Calculations on the (11-20) surface plane of rhombohedral Cd2Hg2SeTe3 (R3m, no. 160) (film thickness 11.6 Å) with RPBE (remark: doubtful: it includes the strain energy of another functional's geometry) yield an E_surf of 0.07 J/m^2.

With HSEsol, we obtain for trigonal BeCd2Te3 (P3m1, no. 156) a calculated largest gap near EF of 1.879 eV and a calculated gap between the highest occupied and lowest unoccupied levels of 1.879 eV.

Calculations on a sheet of Bi2SbAsSeTe5 (Pm) (2 layers) with PBE+D4 yield an energy of cleavage of 0.45 J/m^2.

With MACE-MPA-0 (machine-learned potential), we obtain for monoclinic CoNi4Cu (Cm, no. 8) a B0 of 186 GPa.

Calculations on a nanosheet of monoclinic Sb2S3 (C2/m, no. 12) (2 layers thick) with PBEsol+D3(BJ) yield an E_vac − E_CBM of 4.90 eV.

Calculations on a V_S^0 center (site 1 of 7) in monoclinic W4S7Se (Pm, no. 6) (24-atom simulation cell) with GLLB-SC yield a calculated largest gap near EF of 0.611 eV and a calculated gap between the highest occupied and lowest unoccupied levels of 0.611 eV.

With EAM (force field), we obtain for the (11-20) surface plane of rhombohedral PtAu (R-3m, no. 166) (film thickness 8.4 Å) an E_surf of 0.88 J/m^2.

Calculations on rhombohedral AgInTe2 (R3m, no. 160) with PW91 (remark: doubtful: it includes the strain energy of another functional's geometry) yield a formation energy per atom of -0.23 eV per atom. Experimentally, AgInTe2 (I-42d) has a formation enthalpy of -115 kJ/mol, or -0.298 eV per atom (at 298 K, by electromotive force measurements).

Calculations on an Al_Ge center in α-PbO2-type GeO2 (Pbcn, no. 60) (1 in every 8 substituted) with r²SCAN yield a total magnetic moment per cell of 1 μ_B and a maximum site-projected spin moment of 0.107 μ_B.

Calculations on orthorhombic LiH2OCl (Cmcm, no. 63) with GGA-PBE yield a formation energy per atom of -1.37 eV per atom. In experiments on it, the formation enthalpy is -712.5 kJ/mol, or -1.477 eV/atom (powder, 298.15 K, National Bureau of Standards evaluation of thermochemical measurements).

Calculations on the (010) surface of AlH3 (Pnnm) (3.7 Å film) with GGA-PBE (remark: doubtful: it includes the strain energy of another functional's geometry) yield an E_surf of 0.44 J/m^2.

With HSE, we obtain for Li2Sb2Se3S (Pm) (remark: doubtful: it includes the strain energy of another functional's geometry) an alloy formation enthalpy from the P21/m parent compounds LiSbS2 and LiSbSe2 of 17.71 meV per atom.

Calculations on the (100) surface plane of monoclinic Mn2Fe3 (C2/m, no. 12) (film thickness 6.9 Å) with SevenNet-0 (machine-learned potential) yield an E_surf of 2.02 J/m^2.

With GGA-PBEsol, we obtain for S substituting for N (next to 3 Hf, 1 Ti and 2 Zr) in Hf2ZrTiN4 (P-1) (1 in 16) a DOS within ~0.4 eV of EF of 0.371 states/eV per atom.

With PBE0@PBE, we obtain for the (001) surface plane of pyrite-type CdSe2 (film thickness 10.1 Å) an ionisation energy of 5.82 eV.

With HSE, we obtain for a nanosheet of 3R graphite (C) (3 layers thick) (remark: doubtful: the step to a band edge, which was taken from another method's bands, may not hold here) a work function Φ of 4.36 eV. Experiment gives C (graphene) a work function of 4.5 eV (monolayer, pristine, undoped).